[r²SCAN] defect chalcopyrite ZnGa2Te4 (I-4, #82): lattice contribution to the thermal conductivity along a at room temperature (Boltzmann transport, r2SCAN functional) = 5.44 W/(m K), component of the lattice thermal conductivity tensor along b at room temperature (DFT-r2SCAN, BTE) = 5.44 W/(m K), lattice thermal conductivity along [001] at room temperature obtained by solving the BTE with r2SCAN force constants = 6.29 W/(m K), thermal-conductivity-weighted median phonon mean free path at room temperature from r2SCAN BTE calculations = 98.3 nm, lattice contribution to the thermal conductivity at room temperature (directional average, single isotope per element, r2SCAN + BTE) = 5.86 W/(m K), proportion of heat-carrying phonon scattering due to four-phonon interactions in an r2SCAN BTE calculation at room temperature = 7.8 %
[r2SCAN+rVV10] NaSb2Te4 (R-3m): enthalpy of formation = -0.3 eV/atom
[phonons alone in r2SCAN, at 300 K] triclinic Cu2 Se1 Te2 (P-1, #2): electron mean free path λ at room temperature (r2SCAN) = 4.5 nm
[r2SCAN, with independent particles] monoclinic As3 Sr1 (C2/m, #12): extinction coefficient k of the film at 193 nm = 2.21, n_film(193 nm) = 1.51, layer thickness d (OD = 3, λ = 193 nm) = 49 nm
[r²SCAN] orthorhombic Al1 Mg2 Sc1 (Pmmm, #47): atomic volume = 20 Å³/atom
[Boltzmann equation in PET-MAD, on a structure that the potential relaxed and DFT didn't] CaTiTeO6 (P312), temperature: 300: isotropic average of the lattice thermal conductivity κl at room temperature from MLP-based BTE calculations = 7.86 W/(m K), MLIP-BTE lattice thermal conductivity κL in the best-conducting direction at room temperature = 9.33 W/(m K), smallest eigenvalue of κ_lat (ML potential, phonon BTE, T = 300 K) = 4.91 W/(m K), max-to-min anisotropy ratio of the phonon thermal conductivity at room temperature from BTE calculations with a machine-learned force field = 1.90, κL,avg (300 K, isotopically pure, BTE, MLIP) = 8.00 W/(m K), mode-averaged relative phonon linewidth ⟨Γ/ω⟩ (MLFF + BTE, 300 K) = 1.46 %
[HSE] orthorhombic LiInS2: calculated band gap Eg = 3.3 eV [measured: band gap = 3.57 eV (298 K)]
[r²SCAN] rhombohedral B2 Ba1 Na1 O6 Y1 (R-3, #148): density = 4.11 g/cm³, E_compound − E_competing phases = 12 meV atom⁻¹, cohesive energy Ec = 6.35 eV/atom
[HSE] orthorhombic Lu2 S4 Sr1 (Pnma, #62): calculated band gap Eg = 2.7 eV
[r2SCANh, of the electrons alone, at long wavelengths] tetragonal Ag2 Cd1 S4 Si1 (I-42m, #121): refractive index anisotropy (Δn) = 0.029, refractive index = 2.341
[strained cells' levels (r2SCAN, without spin-orbit coupling)] orthorhombic Cd2 Mg1 O4 Zn1 (Imma, #74): deformation potential constant for holes = 1.7 eV
[r2SCAN+rVV10] (001)-oriented monoclinic ordered TeBr0.5Cl0.5 surface (C2/m, #12): valence band maximum below the vacuum level = 6.8 eV
[r²SCAN] Sc5PS4 (Immm): atomic volume = 18 Å³/atom
[GGA-PBEsol] (101)-oriented orthorhombic Ge2 Ni1 Y3 surface (Pnma, #62), no spin: surface formation energy = 1.1 J/m2
[r²SCAN] tetragonal B1 Nb1 O4 (I4_1/amd, #141): enthalpy of formation = -2.8 eV/atom
[HSE] CuPt-ordered GaAs0.5P0.5: calculated smallest valence-to-conduction band separation at the same k-point = 1.92 eV, calculated energy gap including spin-orbit interaction = 1.82 eV [measured: GaAs0.5P0.5 (alloy, F-43m): band gap = 2.0 eV (300 K); GaAs0.5P0.5 (alloy, F-43m): smallest direct gap = 2.04 eV (polycrystal, 1e+17 carriers per cm³, 300 K, electroreflectance)]
[Boltzmann equation in r2SCAN+rVV10] Mo2SeS3 (P21/m), temperature: 300: isotropically averaged lattice contribution to the thermal conductivity at room temperature (vdW-corrected r2SCAN) = 40.62 W/(m K), smallest eigenvalue of the κL tensor at room temperature (r2SCAN-BTE) = 2.62 W/(m K), κL,max/κL,min at room temperature (r2SCAN, BTE) = 25.93, mean phonon Γ/ω at room temperature (r2SCAN BTE) = 0.22 %, off-diagonal share of the lattice thermal conductivity at room temperature from r2SCAN Boltzmann transport = 0.10 %
[r²SCAN] TaMo4 (I4/m), (341) surface: vacuum work function = 4.0 eV
[strained cells' stresses (r2SCAN+rVV10)] cubic ordered In0.75Al0.25P (P-43m, #215): longitudinal elastic modulus (AMSET input) = 125 GPa
[r2SCANh] monoclinic Hg1 O4 Sc2 (C2/m, #12): calculated smallest valence-to-conduction band separation at the same k-point = 3.42 eV, calculated energy gap including spin-orbit interaction = 3.32 eV, density = 6.74 g/cm³, E_compound − E_competing phases = 95 meV atom⁻¹
[r2SCAN+rVV10] monoclinic Sc2 Te4 Zr1 (C2/m, #12): calculated band gap Eg = 0.0 eV
[HSE] tetragonal Ba1 Cd1 F1 P1 (P4/nmm, #129): calculated smallest valence-to-conduction band separation at the same k-point = 1.87 eV
[r²SCAN] monoclinic In1 S3 Y1 (P2_1/m, #11): atomic volume = 28 Å³/atom
[r²SCAN] X2-Lu2SiO5 (C2/c, #15): net magnetization = 0.0 μB/atom
[r2SCAN+U with independent particles and HSE06's gap, at long wavelengths] triclinic O13 P2 V4 (P1, #1), gap: HSE06, wavelength: 365, thickness: 500: independent-particle refractive index in the long-wavelength limit = 2.16, independent-particle birefringence Δn in the long-wavelength limit = 0.123
[r2SCAN with independent particles and HSE06's gap, at long wavelengths] hexagonal La2O3: independent-particle birefringence Δn in the long-wavelength limit = 0.026, independent-particle refractive index in the long-wavelength limit = 2.04 [measured: refractive index = 1.89 (at 2000 nm)]
[r²SCAN] orthorhombic FeSi2: lattice contribution to the thermal conductivity along a at room temperature (Boltzmann transport, r2SCAN functional) = 26.58 W/(m K), component of the lattice thermal conductivity tensor along b at room temperature (DFT-r2SCAN, BTE) = 26.93 W/(m K), lattice thermal conductivity along [001] at room temperature obtained by solving the BTE with r2SCAN force constants = 27.23 W/(m K), thermal-conductivity-weighted median phonon mean free path at room temperature from r2SCAN BTE calculations = 53.9 nm, lattice contribution to the thermal conductivity at room temperature (directional average, single isotope per element, r2SCAN + BTE) = 27.83 W/(m K), proportion of heat-carrying phonon scattering due to four-phonon interactions in an r2SCAN BTE calculation at room temperature = 3.0 % [measured: thermal conductivity = 12.2 W/(m K) (polycrystal, 293 K), thermal conductivity = 4 W/(m K) (300 K)]
[r2SCAN+rVV10] beta-CdP2 (P43212): density = 4.19 g/cm³, E_compound − E_competing phases = -30 meV atom⁻¹, cohesive energy Ec = 2.99 eV/atom [measured: CdP2 (tetragonal): density = 4.19 g/cm³]
[HSE] tetragonal Cs1 Hg2 Se4 Tl1 (I-42m, #121), no spin: atomic volume = 33 Å³/atom
[r²SCAN] Cu2Ga2TeSe3 (C2): lattice contribution to the thermal conductivity along a at room temperature (Boltzmann transport, r2SCAN functional) = 7.55 W/(m K), component of the lattice thermal conductivity tensor along b at room temperature (DFT-r2SCAN, BTE) = 6.51 W/(m K), lattice thermal conductivity along [001] at room temperature obtained by solving the BTE with r2SCAN force constants = 7.05 W/(m K), thermal-conductivity-weighted median phonon mean free path at room temperature from r2SCAN BTE calculations = 174.2 nm, lattice contribution to the thermal conductivity at room temperature (directional average, single isotope per element, r2SCAN + BTE) = 7.14 W/(m K), proportion of heat-carrying phonon scattering due to four-phonon interactions in an r2SCAN BTE calculation at room temperature = 12.1 %
[r²SCAN] tetragonal Mn2 Pd9 Sc1 (P4/mmm, #123): density = 10.17 g/cm³, E_compound − E_competing phases = 5 meV atom⁻¹, cohesive energy Ec = 4.48 eV/atom, total DOS at the Fermi energy = 0.71 per eV per atom
[r²SCAN] (001)-oriented B11 TiAg surface: vacuum work function = 3.6 eV